ZnCd2CaSe4 (R3m) / HISS / calculated bandgap: 2.17 eV
ZrSiO4 (I-4m2) / SCAN0 / calculated bandgap: 5.95 eV; vs lab value: ZrSiO4 (amorphous): band gap = 6.0 eV
AgScTe2 (P-3m1) / mBJ / calculated bandgap: 0.68 eV
zinc-blende GaSb (F-43m), +3.6% shear strain between [001] and [110] / hybrid DFT (HSE06) / calculated bandgap: 0.65 eV; vs lab value: unstrained GaSb (zincblende, F-43m): band gap = 0.7 eV (300 K)
Lu3CuSb2Te2 (P-4m2) / hybrid DFT (HSE06) / calculated bandgap: 1.78 eV
CuCsClBr (Cmcm) / DD-RSH-CAM / calculated bandgap: 5.46 eV
PbSn4Si3 (R3m), on the lattice of Sn4GeSi3 / MS2 / calculated bandgap: 0.00 eV
GaAlBaB2O7 (R3), +1.2% uniaxial strain along [11-20] / hybrid DFT (HSE06) / calculated bandgap: 6.10 eV
Lu3GeS2 (P-3m1), on the lattice of Sc3GeS2 / hybrid DFT (HSE06) / calculated bandgap: 0.00 eV
VY2AsO8 (I-4m2) / hybrid DFT (HSE06) / calculated bandgap: 5.06 eV
WSTe (P-3m1) / DFT-LDA / calculated bandgap: 0.15 eV
TiAg2Cl6 (R-3), on the lattice of Ag2ZrCl6 / hybrid DFT (HSE06) / calculated bandgap: 2.74 eV
CsHO (Cmc2_1), +1.5% biaxial strain in the (001) plane / evGW0@r2SCAN / calculated bandgap: 6.43 eV
Ti4WC5 (P-6m2) / optB86b-vdW / calculated bandgap: 0.00 eV
SnMgF6 (Fm-3m) / optB88-vdW / calculated bandgap: 4.66 eV
Ga2AlBaSi (I4mm) / DFT (r2SCAN) / calculated bandgap: 0.00 eV